Computed values

formula; symmetry; system; functional; remark; result; expt.
rhombohedral HfNb2WC3; R3m; under 1.5 GPa pressure; PBEsol+DMFT; -; calculated band gap 0.00 eV; -
monoclinic Co3CuAl4; P2/m; -; DFT-PBEsol; -; volume 11.9 Å³ per atom; -
trigonal PbMg7S6Se2; P3m1; keeping the CdMg7S6Se2 lattice; r2SCANh; -; calculated smallest direct gap 2.723 eV; -
Ga5Al3P6As2; Cm; -; PET-OMat-S (machine-learned potential); without LO-TO splitting; top optical phonon 431 cm⁻¹; -
tetragonal MoZrTi2O8; P422; under 3 GPa pressure; DFT (r2SCAN); -; net moment 0.17 μB per atom; -
Nb4Ru4CN3; Pmm2; -; PET-MAD-S 1.6 (machine-learned potential); -; energy relative to the I4mm order -0.563 meV/atom; -
IrB; Cmcm; -1.5% biaxial strain in the (010) plane; PBEsol+D3(BJ)+SOC; -; "density of states within about 0.2 eV of the Fermi level 0.124 states/eV per atom; energy relative to the unstrained cell 8.343 meV/atom; mean in-plane stress, positive in tension -8.221 GPa"; -
rhombohedral RbAgC2N2; R-3m; -; PET-MAD-S 1.6 (machine-learned potential); -; volume 27.0 Å³ per atom; -
Hf3PtS6Se2; C2/m; -; rev-vdW-DF2; -; volume 21.7 Å³ per atom; -
orthorhombic PdPtNi4B2; Amm2; biaxial ε∥ = +0.8%, (001) plane; hybrid DFT (HSE06); doubtful: it relaxed to a cell whose proportions differ from the given one's by over 8%; calculated band gap 0.00 eV; -
triclinic Mg2CuInSe4; P1; Cm ordered phase, 46% dissimilar pairs; DFT-PBEsol; -; volume 25.1 Å³ per atom; -
monoclinic ordered Ba0.2Ca0.8Te0.6Se0.4; Cm; biaxial ε∥ = -1.2%, (010) plane; hybrid DFT (HSE06); -; "calculated smallest direct gap 2.865 eV; hole mass (harmonic mean over directions) 0.378 m_e; energy relative to the unstrained cell 2.324 meV/atom; mean in-plane stress, positive in tension -0.986 GPa"; -
cubic silver indium selenide; Fd-3m; -; PET-MAD-S 1.6 (machine-learned potential); -; "transverse speed of sound in a polycrystal 1.823 km/s; elastic Debye temperature 216.2 K"; "AgInSe2 (chalcopyrite, I-42d): Debye temperature 138 K (single crystal); AgInSe2 (tetragonal chalcopyrite, I-42d): transverse speed of sound 1.515 km/s (ceramic, ultrasonic resonance interference)"
Hg2Be4SeTe5; P3m1; -; DFT-PBEsol; -; "elastic constant C44 18.92 GPa; Poisson's ratio (Hill average) 0.309; longitudinal speed of sound in a polycrystal 3.610 km/s; transverse speed of sound in a polycrystal 1.898 km/s; elastic Debye temperature 215.9 K"; -
trigonal BaCrV2O8; P-3m1; -; BLYP; doubtful: it includes the strain energy of another functional's geometry; energy of formation -2.57 eV per atom; -
rhombohedral ordered Ta0.2Nb0.8C; R-3m; under 6 GPa pressure; DFT (r2SCAN); -; density of states within about 0.2 eV of the Fermi level 0.364 states/eV per atom; -
tetragonal Y2TiIrSi2; P-4m2; -; revTPSS; -; "density of states within about 0.2 eV of the Fermi level 0.847 states/eV per atom; spin polarisation near the Fermi level -1.50 %; largest spin moment on one atom 0.224 μB"; -
hexagonal TaW4CrN6; P-6m2; -; DFT-PBEsol; -; energy of formation -0.53 eV per atom; -
cubic GdPd3B; Pm-3m; -; LDA+U; -; calculated band gap 0.00 eV; -
Sn3SbO4F3; R3; on the lattice of Sn3AsO4F3; LAK; -; calculated band gap 3.04 eV; -
tetragonal Cs5AgO2Te; P4/mmm; -; DFT (r2SCAN); -; "lattice constant a 5.982 Å; lattice constant c 9.924 Å; density 4.357 g/cm³; mean distance to the nearest neighbour 2.778 Å"; -
tetragonal LiCa2RuO6; I4/m; ε_[110] = +0.8%, uniaxial; DFT (r2SCAN); -; volume 11.0 Å³ per atom; -
SrCu2O3; Pmmn; -3% uniaxial strain along [001]; DFT-PBEsol; -; "density of states within about 0.4 eV of the Fermi level 0.306 states/eV per atom; energy relative to the unstrained cell 4.110 meV/atom; uniaxial stress, positive in tension -3.106 GPa"; -
monoclinic ordered BaSi0.25Ge0.75; Cm; ε_[010] = +0.8%, uniaxial; DFT (r2SCAN); -; "longest distance from Ge to its first shell of neighbours 2.677 Å; mean transverse strain -0.139 %"; -
monoclinic GaB3N2Sb2; Pm; -; rev-vdW-DF2; -; mean distance from the B site to its first shell of neighbours 1.566 Å; -
MgAg2TiSe4; I-4; -; HSE12s; doubtful; mean electron mass 0.99 electron masses; -
monoclinic ordered Cd0.625Mg0.375S0.875Te0.125; Cm; -; DFT-PBEsol; -; hole mass (harmonic mean over directions) 0.469 m_e; -
tetragonal Zr2GeSbTe2; P-4m2; -; rev-vdW-DF2; -; "lowest optical phonon at the zone centre (negative if imaginary) 80.05 cm⁻¹; reflectance at 589 nm 51.53 %; refractive index at 589 nm 4.146; extinction coefficient at 589 nm 2.781; refractive index at 193 nm 1.233; extinction coefficient at 193 nm 2.414"; -
trigonal RbNiO6I; P312; under 1.5 GPa pressure; hybrid DFT (HSE06); -; calculated band gap 3.27 eV; -
tetragonal Sr2NaAuO4; P4/mmm; -; DFT (LDA); -; volume 14.0 Å³ per atom; -
C10H6Se2; P-1; at 0.5 GPa; HSE06+D3; -; "calculated smallest direct gap 3.137 eV; hole mass (harmonic mean over directions) 2.000 m_e"; -
cubic Hg3PbTe4; Pm-3m; -; vdW-DF2; -; volume 35.0 Å³ per atom; -